Calculated properties

Formula & Space group & Case & lab value & Functional & Remark & Result \\
\hline
Al2Ga2P2AsSb & Cm, monoclinic & -0.5% biaxial strain parallel to (100) & - & GFN1-xTB (tight binding) & - & volume per atom 23.0 A^3/atom \\
In2ZnF4 & I4/mmm, tetragonal & - & - & r²SCAN & - & calculated smallest direct gap 2.942 eV \\
BaCd2P2 & P-3m1 & - & - & PBE & - & C33 90.39 GPa; C44 29.36 GPa; Voigt-Reuss-Hill Poisson ratio ν_VRH 0.241; polycrystalline P-wave velocity 4.187 km s⁻¹; transverse elastic wave velocity in the polycrystal 2.446 km s⁻¹; θD from the mean sound velocity 271.8 K \\
Ba2SnTiO6 & P4mm, tetragonal & shear strain of +3% between the [001] and [100] directions & - & PBEsol & doubtful & hole conductivity effective mass (directional harmonic mean) 1.113 m₀ \\
LaLuAl2O6 & I-42m & -2% biaxial strain in the (001) plane & - & PBEsol & - & me* 0.70 m₀ \\
GaNbTe2 & P-3m1 & - & - & PET-OMAD-S (machine-learned potential) & - & lowest zone-centre optic mode frequency (negative when imaginary) 56.74 cm⁻¹ \\
PbHgSSe & P3m1, trigonal & - & - & HSE06@PBE & - & calculated band gap 0.95 eV \\
Pt2Co2SiPd3 & Pm, monoclinic & - & - & PET-OMat-S (machine-learned potential) & - & E_form -0.13 eV per atom \\
HfSiC2 & P63mc, hexagonal & at 5 gigapascals & - & PBEsol & - & lowest zone-centre optic mode frequency (negative when imaginary) 39.87 cm⁻¹ \\
SnPbSeTe & P21/m, monoclinic & -2.4% biaxial strain parallel to (100) & - & PBEsol & doubtful & elastic strain energy 10.27 meV atom⁻¹ \\
CdHgSSe & R3m, rhombohedral & -3% biaxial strain parallel to (0001) & - & Stillinger-Weber (force field) & - & elastic strain energy 17.86 meV atom⁻¹; half-trace of the in-plane stress tensor (compression negative) -3.720 GPa \\
1T-hafnium diselenide & - & - & band gap 1.13 eV (CdI2 type, indirect, optical absorption) & HSE06 & - & calculated band gap 0.92 eV \\
Hf2ZrC2N & I4mm, tetragonal & - & - & PET-MAD-S 1.6 (machine-learned potential) & without LO-TO splitting & maximum zone-center phonon frequency (no LO-TO splitting) 579 cm⁻¹ \\
Sc2InGaO6 & R3, rhombohedral & +2.4% uniaxial strain parallel to [11-20] & - & PBEsol & - & elastic strain energy 4.256 meV atom⁻¹; stress along the uniaxial loading direction (positive for tension) 5.230 GPa \\
W2IrCo5 & Amm2, orthorhombic & constrained to the Ta2IrCo5 lattice & - & PBEsol & - & net magnetization 0.21 μB per atom \\
scandium aluminate & R32, rhombohedral & - & - & LDA & doubtful: it includes the strain energy of another functional's geometry & E_form -3.70 eV per atom \\
AuCuSn2 & P3m1, trigonal & -2.4% biaxial strain parallel to (0001) & - & PBEsol & - & volume per atom 19.8 A^3/atom \\
cobalt monogermanide & F-43m, cubic & - & - & PBEsol & - & E_form 0.51 eV per atom \\
Sn3PtSe8 & P-3m1, trigonal & +0.8% biaxial strain parallel to (0001) & - & r2SCAN+rVV10 & - & volume per atom 25.2 A^3/atom \\
HfZrCN & P4/mmm, tetragonal & - & - & AM05 & - & E_form -1.46 eV per atom \\
LaCrGe3 & P63/mmc, hexagonal & +3% uniaxial strain parallel to [11-20] & unstrained LaCrGe3 (hexagonal BaNiO3-type, P63/mmc): ordered moment 1.22 μB (for Cr, neutron diffraction) & r²SCAN & - & D(E) averaged from about 0.2 eV below to about 0.2 eV above EF 0.424 states/eV per atom; spin polarization near the Fermi level 37.47 %; largest local spin magnetic moment μ_spin 2.410 Bohr magnetons \\
KVS2 & R3m, rhombohedral & - & - & PBE & - & calculated band gap 0.00 eV \\
SrGaAl2Si & P-3m1 & -1% uniaxial strain along [1-100] & - & PET-MAD-S 1.6 (machine-learned potential) & - & volume per atom 23.2 A^3/atom \\
anatase titania & I41/amd, tetragonal & +2% biaxial strain parallel to (001) & unstrained TiO2 (anatase, I41/amd): static permittivity 31 (average over directions) & PBEsol+D3(BJ) & - & static relative permittivity 78.6 \\